| crystal | symmetry | case | theory | theoretical energy band gap [eV] | observed |
|---|---|---|---|---|---|
| InGaO3 | R32 | - | PBE0 | 3.73 | InGaO3 (β-Ga2O3 type, C2/m): band gap 3.3 eV (approximate) |
| Ru3Ni (110) surface | Pmmm | 4.3 Å film | DFT-PBEsol | 0.00 | - |
| NbSi2 | - | (0001)-oriented film, about 9 Å thick, with Ti for the outermost Nb | DFT (r2SCAN) | 0.00 | - |
| RbK2B2Ta3O12 | Amm2 | - | DFT-PBEsol | 2.65 | - |
| moganite (SiO2) | - | (001) surface, 3.4 Å film | PBE0@PBE | 7.50 | bulk SiO2 (quartz, P3121): band gap 9.0 eV (approximate) |
| HfTiB4 | Immm | - | DFT-PBEsol | 0.00 | - |
| zincite (ZnO) | - | (10-10) surface, 8.5 Å film | PBE0@PBE | 3.35 | bulk ZnO (P63mc): band gap 3.44 eV |
| ordered Sc0.5Al0.5N | P3m1 | - | hybrid DFT (HSE06) | 4.58 | - |
| Ge2Hf3SiN8 | Pm | - | hybrid DFT (HSE06) | 3.23 | - |
| ordered Sn0.5Ge0.5S | Pmc2_1 | atomically thin sheet, 5 layers | HSE06@PBE | 0.78 | - |
| PtBi2 (100) surface | I4/mmm | 10.2 Å film | DFT (LDA) | 0.00 | bulk PtBi2 (β, Pa-3): band gap 0 eV (a metal, no gap) |
| MgF2 | - | (100) film, about 9 Å thick, with H for the outermost F | HSE06@PBE | 5.67 | - |
| Al (110) surface | Fm-3m | 7.1 Å film | DFT (LDA) | 0.00 | bulk Al (Fm-3m): band gap 0 eV (a metal, no gap) |
| ordered Hf0.5Zr0.5SiO4 | I-4m2 | - | TPSS | 4.99 | - |
| epsilon-InSe | - | atomically thin sheet, 2 layers | DFT (LDA) | 0.87 | InSe (P-6m2): optical gap 1.9 eV (film, 2 layers, 300 K, photoluminescence) |
| SrZrO3 (001) surface | Pnma | 5.8 Å film | HSE06@PBE | 4.86 | - |
| LaAlTe3 (100) surface | I-4m2 | 6.6 Å film | DFT-PBEsol | 0.00 | - |
| ilmenite-type ZnSnO3 | - | - | DFT (LDA) | 1.19 | optical gap 3.7 eV (at an unstated temperature, by optical absorption) |
| CuAgIn2Se4 | I-4 | - | DFT (LDA) | 0.00 | CuAgIn2Se4 (alloy, I-42d): band gap 1.14 eV (film, optical absorption) |
| Hf4C3N | Pm-3m | - | revPBE | 0.00 | - |
| HfSiO4 | I41/amd | - | HSE03 | 6.80 | HfSiO4 (amorphous): band gap 6.0 eV |
| ordered In0.5Ga0.5S0.5Se0.5 | P3m1 | atomically thin sheet, 2 layers | HSE06@PBE | 1.91 | - |
| ScAu2 | I4/mmm | - | DFT (r2SCAN) | 0.00 | - |
| vacancy-ordered double perovskite Cs2TiCl6 | - | - | revTPSS | 2.41 | Cs2TiCl6 (Fm-3m): optical gap 2.54 eV (film, optical absorption onset) |